{"compound": "SrCaRuTaO₆", "space_group": "F-43m", "method": "PBEsol", "magnetic moment [Bohr magnetons per atom]": 0.1}
{"compound": "RuCuAl₂", "space_group": "Cmme", "system": "applied [010]–[001] shear of +1.5%", "method": "PBE", "electronic density of states near the Fermi level (within about 0.2 eV) [states/eV per atom]": 0.490, "E_strain [meV per atom]": 0.757, "shearing stress (τ) [GPa]": 1.195}
{"compound": "NbHf₃O₈", "space_group": "P2/m", "method": "PET-OMat-S (machine-learned potential)", "B_0 [GPa]": 207}
{"compound": "RuCo₃Si₄", "space_group": "R3", "system": "-4.5% axial strain in the [1-100] direction", "method": "PBEsol", "remark": "doubtful", "E_strain [meV per atom]": 22.98}
{"compound": "MgZnO2", "space_group": "P-4m2", "system": "+1.8% shear strain between [100] and [001]", "method": "HSE06@PBE", "calculated band-gap energy [eV]": 3.9, "expt.": "MgZnO2 (alloy, P63mc): band gap = 4.5 eV (film)"}
{"compound": "α-LiGaO₂", "space_group": "R-3m", "system": "+2.4% axial strain in the [11-20] direction", "method": "PBEsol", "average electron effective mass [m₀]": 0.39}
{"compound": "Ru₂CrAg₂", "space_group": "I4/mmm", "system": "7.5 GPa", "method": "PBEsol", "volumetric mass density [g/cm³]": 11.25, "mean nearest-neighbor separation [Å]": 2.603, "⟨d⟩ from the Ru site to its 12 NNs [Å]": 2.671}
{"compound": "Tl₂CuInCl₆", "space_group": "P-3m1", "method": "MACE-MPA-0 (machine-learned potential)", "lowest ω_opt(Γ) (< 0 if imaginary) [cm^-1]": -64.30}
{"compound": "NaYAsBr", "space_group": "P4/mmm", "system": "(001) in-plane biaxial strain of -1%", "method": "PBEsol", "E_strain [meV per atom]": 2.608, "avg. in-plane stress (+ = tension) [GPa]": -1.659}
{"compound": "GeTe", "system": "sheet", "method": "PBE+SOC", "electron affinity [eV]": 3.4}
{"compound": "SnSi4C5", "space_group": "P3m1", "method": "PBEsol", "B_0 [GPa]": 198}
{"compound": "MgGeO₂", "space_group": "P4mm", "system": "6 GPa", "method": "rev-vdW-DF2", "average electron effective mass [m₀]": 0.59}
{"compound": "Ni₃Pt", "space_group": "Imm2", "method": "PBEsol", "atomic volume [Å³/atom]": 12}
{"compound": "YSc₃In₃N₇", "space_group": "I4mm", "method": "PBE", "calculated band-gap energy [eV]": 0.3}
{"compound": "VPtTe4", "space_group": "P2/m", "system": "at 6 GPa", "method": "PBE", "electronic density of states near the Fermi level (within about 0.2 eV) [states/eV per atom]": 0.543, "spin polarization near E_F [%]": 44.22, "largest on-site spin moment [Bohr magnetons]": 1.806}
{"compound": "PdCuAl₂", "space_group": "P-3m1", "method": "PBE", "electronic density of states near the Fermi level (within about 0.2 eV) [states/eV per atom]": 0.442, "mean Fermi speed [10⁵ m/s]": 8.494}
{"compound": "Bi₂InSbTe₆", "system": "nanosheet, biaxial in-plane strain ε = +1.5%", "method": "HSE03", "remark": "doubtful", "IP [eV]": 5.6}
{"compound": "wurtzite BeO", "system": "-0.8% axial strain in the [0001] direction", "method": "PBEsol", "lowest ω_opt(Γ) (< 0 if imaginary) [cm^-1]": 325.9, "ε_∞ (isotropic average)": 3.122, "expt.": "unstrained BeO (wurtzite, P63mc): electronic permittivity = 3"}
{"compound": "Co2P", "space_group": "Fm-3m", "system": "+2.25% biaxial strain in the (001) plane, other dimensions held", "method": "PBEsol", "remark": "doubtful", "electronic density of states near the Fermi level (within about 0.2 eV) [states/eV per atom]": 0.565}
{"compound": "PdAuPb₄", "space_group": "I422", "system": "(001) in-plane biaxial strain of +1.2%", "method": "r2SCAN", "electronic density of states near the Fermi level (within about 0.2 eV) [states/eV per atom]": 0.434, "avg. in-plane stress (+ = tension) [GPa]": 0.871}
{"compound": "antiperovskite Sr₃SnO", "space_group": "Pm-3m", "system": "-3% axial strain in the [110] direction", "method": "PBE+D2", "E_strain [meV per atom]": 9.420, "uniaxial stress σ (positive in tension) [GPa]": -4.024}
{"compound": "KNiSnO₄", "space_group": "Pnma", "method": "PBE+U", "atomic volume [Å³/atom]": 16}
{"compound": "ZnCdSn₂O₆", "space_group": "Cm", "method": "SevenNet-l3i5 (machine-learned potential)", "lowest ω_opt(Γ) (< 0 if imaginary) [cm^-1]": 65.41}
{"compound": "Ru₄CoNiAl₆", "space_group": "Cmmm", "system": "(001) in-plane biaxial strain of -1%", "method": "PBEsol", "remark": "doubtful", "electronic density of states near the Fermi level (within about 0.4 eV) [states/eV per atom]": 0.511, "spin polarization near E_F [%]": -12.36, "largest on-site spin moment [Bohr magnetons]": 0.345}
{"compound": "AgNO₂", "space_group": "Imm2", "system": "-1.2% axial strain in the [100] direction", "method": "rVV10", "average electron effective mass [m₀]": 1.68}
{"compound": "Mn₃Pd₃AsP₂", "space_group": "P-62m", "method": "r2SCAN", "density of states at the Fermi energy [states/eV per atom]": 0.298, "spin polarization near E_F [%]": 52.04, "largest on-site spin moment [Bohr magnetons]": 4.017}
{"compound": "TlGaS₂", "system": "nanosheet, fixed TlGaSe₂ cell", "method": "PBEsol", "remark": "without LO-TO splitting", "top zone-centre optical mode [cm^-1]": 281}
{"compound": "B2 ZrRu", "space_group": "Pm-3m", "system": "+1.2% biaxial strain in the (001) plane", "method": "PBEsol", "remark": "without LO-TO splitting", "top zone-centre optical mode [cm^-1]": 183}
{"compound": "Cd3STe2", "space_group": "Cm", "system": "-1.2% biaxial strain in the (001) plane", "method": "PBE", "remark": "doubtful: the gap is so narrow that the bands may be inverted", "average electron effective mass [m₀]": 0.06}
{"compound": "zinc-blende CdTe", "space_group": "F-43m", "method": "PBEsol", "remark": "without LO-TO splitting", "top zone-centre optical mode [cm^-1]": 143, "expt.": "highest zone-centre phonon = 141 cm⁻¹ (Raman scattering)"}
{"compound": "Zn₂SeTe", "space_group": "P3m1", "system": "+1% axial strain in the [0001] direction", "method": "LDA", "lowest ω_opt(Γ) (< 0 if imaginary) [cm^-1]": 44.75}
{"compound": "Hg₂CdTe₃", "space_group": "P3m1", "method": "MACE-MPA-0 (machine-learned potential)", "formation energy from the elements [eV atom⁻¹]": -0.3}